- CdAuCuSiTe$_4$ in I$\bar{4}$, tetragonal: DFT-PBEsol cell volume per atom 29 Å³ per atom
- Li2GeSiS4 in Fmm2: DFT-r2SCAN cell volume per atom 20 Å³ per atom
- CrVO4-type aluminum orthophosphate: DFT (LDA) cell volume per atom 9 Å³ per atom; vs expt.: AlPO4 (P3121): volume 12.86 Å³/atom (diffraction)
- KFr$_2$AsH$_2$F$_4$ in I4/mmm, tetragonal: DFT-r2SCAN cell volume per atom 20 Å³ per atom
- AlGaPAs in R3m, rhombohedral, -3% axial strain in the [0001] direction: rSCAN cell volume per atom 21 Å³ per atom
- In$_2$TlMo$_3$Hf$_6$ in Cmmm, orthorhombic: MS-PBEl cell volume per atom 20 Å³ per atom
- zinc-blende aluminum monophosphide, +0.5% (110) biaxial strain: DFT-PBEsol cell volume per atom 21 Å³ per atom
- Al$_4$Cu$_2$Rh in Cmmm, orthorhombic: vdW-DF3-opt1 cell volume per atom 14 Å³ per atom
- C11b molybdenum digermanide: DFT (LDA) cell volume per atom 15 Å³ per atom; vs expt.: MoGe2 (Pnma): volume 15.65 Å³/atom (diffraction)
- AlRh$_7$ in Fm$\bar{3}$m, cubic: rMS-RPBEl cell volume per atom 14 Å³ per atom
- RhZrHf$_2$ in P4/mmm, tetragonal: rSCAN cell volume per atom 20 Å³ per atom
- V$_2$B$_3$ in Cmcm, orthorhombic, -1% (001) biaxial strain: DFT-PBEsol cell volume per atom 8 Å³ per atom; vs expt.: unstrained V2B3 (Cmcm): volume 8.41 Å³/atom (diffraction)
- NbKTe$_2$ in P$\bar{6}$m2, hexagonal: SCAN cell volume per atom 28 Å³ per atom
- dinickel boride (Ni$_2$B) in I4/mcm, tetragonal, under 8 GPa: DFT-r2SCAN cell volume per atom 8 Å³ per atom; vs expt.: Ni2B (I4/mcm) at ambient pressure: volume 8.82 Å³/atom (diffraction)
- HfPd2 in P6/mmm: HISS cell volume per atom 17 Å³ per atom
- ScZn5 in F-43m: DFT-PBEsol cell volume per atom 15 Å³ per atom
- Sc$_5$GdTeO$_{12}$ in P1, triclinic: DFT-HSE06 cell volume per atom 12 Å³ per atom
- CuAg$_2$SbS$_4$ in I$\bar{4}$2m, tetragonal: WC cell volume per atom 22 Å³ per atom
- Ba$_2$NF in R$\bar{3}$m, rhombohedral, +2.4% (0001) biaxial strain: DFT-r2SCAN cell volume per atom 23 Å³ per atom
- AgCaGeSi$_2$ in I4mm, tetragonal: optB88-vdW cell volume per atom 20 Å³ per atom
- In3Al4As7 in R3m: PET-OMat-S (machine-learned potential) cell volume per atom 26 Å³ per atom
- Zn$_3$BeSeTe$_3$ in Amm2, orthorhombic: mBEEF cell volume per atom 26 Å³ per atom
- Cr$_7$Ge in Pm$\bar{3}$, cubic, -1% (001) biaxial strain: PET-OMat-S (machine-learned potential) cell volume per atom 12 Å³ per atom
- SrCa3Rh4Sn4 in I4mm: DFT-r2SCAN cell volume per atom 24 Å³ per atom